## TaAs in I4_1md, ε_biax = +0.8% in the (001) plane
DFT-PBEsol results
remark: without LO-TO splitting
top optical phonon: 257 cm-1
expt.: TaAs (I41md): highest zone-centre phonon = 261 cm⁻¹ (at room temperature, by polarised Raman scattering, on a single crystal)

## α-MnTe, ε_biax = -1% in the (0001) plane
DFT-PBE results
remark: doubtful
density of states within about 0.2 eV of the Fermi level: 0.172 states/eV per atom